Computed values

Ho₆BeS₅(131) [C2/m, no. 12]
functional: r2SCAN
surface formation energy: 0.83 J m⁻²

bunsenite (NiO)
functional: r2SCAN+U with independent particles and r2SCAN+U's gap, at 589 nm
double refraction at 589 nm (if that is longer than the direct-gap wavelength): 0.000
index of refraction at λ = 589 nm (if hν is below the direct bandgap): 2.43

FeAsO₄ [Imma, no. 74]
functional: r2SCAN+U
max. atomic moment: 4.04 μB
μ0M: 0.00 T
energy by which FM order is favored over the best competing order: -44 meV per magnetic atom
lab value: FeAsO4 (P21/c): ordered moment 4.01 μB (for Fe, 4.2 K, time-of-flight neutron powder diffraction)

CaGaON [Pca2₁, no. 29]
functional: r2SCAN
a-axis lattice thermal conductivity at room temperature (r2SCAN, phonon BTE): 7.15 W/mK
κph(300 K) parallel to b from the Peierls–Boltzmann equation at the r²SCAN level: 5.91 W/mK
c-axis phonon thermal conductivity κph at room temperature (Boltzmann transport equation, r²SCAN meta-GGA): 8.43 W/mK
phonon MFP at 50% of cumulative κL at room temperature from the Boltzmann transport equation with r2SCAN: 9.5 nm
lattice contribution to the thermal conductivity at room temperature (directional average, single isotope per element, r2SCAN + BTE): 7.26 W/mK
4ph scattering rate Γ_4ph normalised by the total rate for heat-carrying modes at room temperature (BTE with r2SCAN force constants): 10.1 %

GeVO₂ [R-3m, no. 166]
functional: r2SCAN, for the best-conducting or the mean polarisation
remark: above a zero of ε1 at 4.22 eV that is too damped to count
ħω_p of the lowest plasmon (most conductive polarisation or polarisation average): 11.64 eV

La₃B₂N₄ [Immm, no. 71]
functional: r2SCAN
r2SCAN resistivity of a square wire of width 8 nm at room temperature, including any spin-orbit correction: 64.8 micro-ohm cm
electron Drude lifetime τD at room temperature from r2SCAN, with spin–orbit correction if any: 25.5 fs
phonon-limited resistivity at 77 K from the Ziman formula (r2SCAN, including any spin-orbit correction): 3.51 micro-ohm cm
ħω_p (r2SCAN, incl. any SOC correction): 2.46 eV
temperature coefficient of the phonon-limited resistivity at room temperature: 0.432 % per K
maximum-to-minimum directional resistivity ratio from r2SCAN with any spin-orbit coupling correction: 3.26

MgBeSe₂ [I-42d, no. 122]
functional: HSE06
net magnetization: 0.00 μB per atom

HoCrTeO₆ [P-31c, no. 163], gap: own, wavelength: 248, period: 100, width: 30, height: 150
functional: Meep, on r2SCAN+U+rVV10
extinction ratio of the wire-grid polariser at a wavelength of 248 nm: 5.8 dB
wire-grid transmittance T at λ = 248 nm: 82 %

Tm₃MgIr₄ [R-3m, no. 166], gap: HSE06
functional: an index that was given by hand
remark: with an index that was given by hand
mask-induced best-focus difference between two pitches: 5.6 nm
thickness for OD 3 at 193 nm: 55 nm
image contrast of the mask's dense lines: 96.2 %
real part of the film's complex refractive index at 193 nm: 1.94
Im(ñ) of the film at 193 nm: 1.94

scheelite-type SrMoO₄, temperature: 300
functional: r2SCAN+U
lattice thermal conductivity along the c axis at room temperature (BTE, r2SCAN+U): 3.33 W/mK
lab value: thermal conductivity 4.2 W/(m K) (tetragonal, single crystal, along c, 300 K)

Al2SeS [P3m1]
functional: QSGW with the vertex
vertex-corrected QSGW band gap: 1.36 eV
vertex-corrected QSGW direct band gap: 1.43 eV

Y₃Te₂Se₂(31-1) [C2/m, no. 12]
functional: r2SCAN+rVV10
surface formation energy: 0.55 J m⁻²

Sb₂AsS₂ [C2/m, no. 12]
functional: r2SCAN+D4
net magnetization: 0.00 μB per atom

TlMoO2(PO4) [Fddd], (111) surface
functional: r2SCAN
surface formation energy: 0.34 J m⁻²

CrTiSbO₆ [P4₂nm, no. 102]
functional: r2SCAN+U
theoretical direct band gap: 2.13 eV
theoretical electronic band gap Eg with SOC included: 2.13 eV

PbTeO3 [P41]
functional: r2SCAN+rVV10
net magnetization: 0.00 μB per atom

LuPt₂B [P6₂22, no. 180]
functional: r2SCAN
E_f: -1.07 eV per atom

Sm₂Cu₂Cd(001) [P4/mbm, no. 127]
functional: r2SCAN
surface formation energy: 1.19 J m⁻²

Zn2WO4 [C2/c]
functional: HSE06
theoretical band gap: 1.88 eV

Zr2Fe2Ni5 [C2/m], double counting: fixed, bands: r2scan, kelvin: 600
functional: r2SCAN+DMFT at 600 K with a fixed double counting, paramagnetic, with an assumed rate for phonons
DMFT resistivity at 600 K: 101 micro-ohm cm

AlGeTe [R-3m, no. 166]
functional: r2SCAN
optical dielectric constant calculated with r2SCAN: 8.60

A15 Nb₃Ga
functional: r2SCAN
V/N: 17.2 Å^3/atom
lab value: volume 17.21 Å³/atom (diffraction)

Mg₂ZnO₃ [P-3m1, no. 164]
functional: BSE on r2SCAN
O K-edge XLD: 1.18 Mb
BSE depth of the lowest-energy O K-edge XAS peak below the CBM: -1.4 eV

Pb2(BO3)Br [P321]
functional: r2SCAN
bulk modulus K: 33 GPa

Nb₄V₂Si₅ [Ibam, no. 72]
functional: PBEsol
logarithmically averaged phonon energy ħω_log: 23.3 meV
London penetration depth λL in the clean limit: 93 nm
coherence length ξ of the defect-free superconductor: 73 nm
superconducting gap variation over the Fermi surface: 48 %
electron–phonon coupling constant times mean square phonon energy: 404 meV²

Pb₃Bi₂Po₂S₄ [R-3m, no. 166]
functional: r2SCAN+rVV10
E_f: -0.48 eV per atom

MgZnSeS [P3m1]
functional: r2SCAN
V/N: 22.8 Å^3/atom

Ba₂Zr₇O₁₆ [R-3, no. 148]
functional: r2SCAN+rVV10
bulk modulus K: 191 GPa

TiPtZn₂ [F-43m, no. 216]
functional: r2SCAN
crystal density: 10.67 g cm⁻³
formation energy with respect to competing phases: 10 meV/atom
cohesive energy (E_coh): 3.93 eV per atom
density of states at the Fermi energy: 0.38 per eV per atom

Hf₃GeN [Cmcm, no. 63]
functional: r2SCAN+rVV10
plasma frequency along the a axis: 4.57 eV
plasma frequency ωp along b: 2.46 eV
c-axis plasma frequency: 2.92 eV
maximum plasma frequency over all directions: 4.57 eV

AgOF [P2₁/c, no. 14]
functional: TASK
theoretical smallest vertical gap minus fundamental gap at the TASK level: 0.00 eV

Hf₃Ti₂Al₃ [P6₃/mcm, no. 193]
functional: r2SCAN
modulus of rigidity (G): 75 GPa
Young's modulus E: 186 GPa